DFT results

| formula | symmetry | method | result | experimental value |
|---|---|---|---|---|
| In3Ga2Sn3 | P-1 | r²SCAN | mean atomic volume 25.7 A^3/atom | - |
| K2Ca2NpO6 | C2/m | r2SCAN+U | magnetization 0.062 T | - |
| CH₂ClI | Pna2₁ | r2SCAN+rVV10 shifted to the HSE06 gap | optical absorption edge at 1 μm⁻¹ (direct transitions only) 4.82 eV; calculated onset–gap separation (E_onset − E_gap) 0.12 eV; optical absorption edge at 10 μm⁻¹ (direct transitions only) 4.95 eV; direct-transition absorption coefficient α(589 nm) 0.00 per μm; ideal solar conversion efficiency of a 0.5 micron thick PV cell without phonon-assisted absorption 0.0 % | - |
| Mn₂Co₄Zn₂C | I4/mmm | r²SCAN | average QTAIM atomic volume of Mn 10.4 Å3; average QTAIM atomic volume of Co 11.6 Å3; average QTAIM atomic volume of Zn 12.4 Å3; average QTAIM atomic volume of C 8.6 Å3 | - |
| MgRhAu | Cm | r²SCAN | shortest Mg–Rh bond length 2.72 Å; shortest Rh–Au bond length 2.74 Å; shortest Mg–Au bond length 2.75 Å | - |
| Ta₄MoFe₃ | Pmmm | r²SCAN | average QTAIM atomic volume of Ta 14.9 Å3; average QTAIM atomic volume of Mo 17.0 Å3; average QTAIM atomic volume of Fe 14.2 Å3 | - |
| Zr₃AlN | Cmcm | r²SCAN | compression modulus 146 GPa | - |
| delta-VO(PO₄) | - | r²SCAN | mean atomic volume 12.8 A^3/atom | VO(PO4) (Pnma): volume = 11.87 Å³/atom (diffraction) |
| HgInSI | P3m1 | r2SCAN+rVV10 | electron effective mass for density of states calculations 0.17 m0; effective density of states in the conduction band at 300 K 1.7e+18 cm⁻³; energy separation to the next conduction band 2.85 eV; hole mass 0.68 m0; valence band DOS mass 1.9 m0; VB effective density of states at 300 K 6.6e+19 cm⁻³ | - |
| Au₂InSb | Pm | r²SCAN | C44 17.4 GPa; C55 16.7 GPa; C66 43.8 GPa; C15 -7.5 GPa; C25 -3.3 GPa; C35 -12.7 GPa | - |
| CuAsSe | Pnma | r²SCAN | mean atomic volume 21.4 A^3/atom | CuAsSe (Pbcn): volume = 21.29 Å³/atom (diffraction) |
| Ba₃Ca₂Mg₂Au₄ | P-3m1 | r²SCAN | absorptive part of the interband relative permittivity at 0.5 eV 58; absorptive part of the interband relative permittivity at 0.75 eV 43; absorptive part of the interband relative permittivity at 1 eV 36; absorptive part of the interband relative permittivity at 1.25 eV 28; absorptive part of the interband relative permittivity at 1.5 eV 21; absorptive part of the interband relative permittivity at 2 eV 10 | - |
| Ag₃(AsF₆)I₂ | C2/m | r2SCAN+rVV10 | ΔHf -1.50 eV atom⁻¹ | - |
| Mg2InMoO6 | P1 | HSE | calculated minimum direct energy gap 1.75 eV | - |
| K₂HgSnI₆ | R3 | r2SCAN+rVV10 | K 3p orbital occupancy per atom 6.0; DOS-weighted average of E − E_VBM over occupied K 3p states -13.36 eV; Hg 5d orbital occupancy per atom 10; DOS-weighted average of E − E_VBM over occupied Hg 5d states -6.81 eV; Sn 5s orbital occupancy per atom 1.9; DOS-weighted average of E − E_VBM over occupied Sn 5s states -5.12 eV | - |
| AgRh4Te8 | F-43m | r2SCAN+rVV10 | DOS at EF 0.57 per eV per atom | - |
| KLi₂Bi₃S₆ | C2/m | r²SCAN | DOS-weighted average of E − E_VBM over occupied S 3p states -1.97 eV | - |
| Nb₆VCr | I4/mmm | r²SCAN | real part of the relative permittivity at 633 nm -4.3; imaginary permittivity ε″ at 633 nm 26 | - |
| Cd₃TeSe₂ | Fdd2 | r2SCAN+rVV10 | average Bader charge of Cd 0.74 e; average Bader charge of Te -0.61 e; average Bader charge of Se -0.81 e | - |
| Sr₂Pd₃Al₄Si | P-4m2 | r²SCAN | absorptive part of the interband relative permittivity at 3 eV 6.0; absorptive part of the interband relative permittivity at 5 eV 5.1 | - |
| Cs2CrPu2Se6 | C2/m | r2SCAN+rVV10 | average Bader charge of Cs 0.80 e; average Bader charge of Cr 1.29 e; average Bader charge of Pu 1.78 e; average Bader charge of Se -1.07 e | - |
| InGaUCl₆ | P-31c | r2SCAN+U | mh (∥ ab) 0.90 m0; hole effective mass along the c axis 2.0 m0 | - |
| SrBi₃Ru₄O₁₄ | C2 | r²SCAN | unscreened plasma frequency 1.49 eV; Fermi-surface rms average of vF 2.27 ×10⁵ m/s; ρ0λ product 54.4 ×10⁻¹⁶ Ω m²; minimum unscreened plasma frequency 1.08 eV; maximum plasma energy ħω_p 1.89 eV; electrical resistivity times electron mean free path (ρ·λ) for transport along the best axis 34.6 ×10⁻¹⁶ Ω m² | - |
| Ni₅Rh₅Pt₂ | C2/m | r²SCAN | DOS at EF 1.02 per eV per atom | - |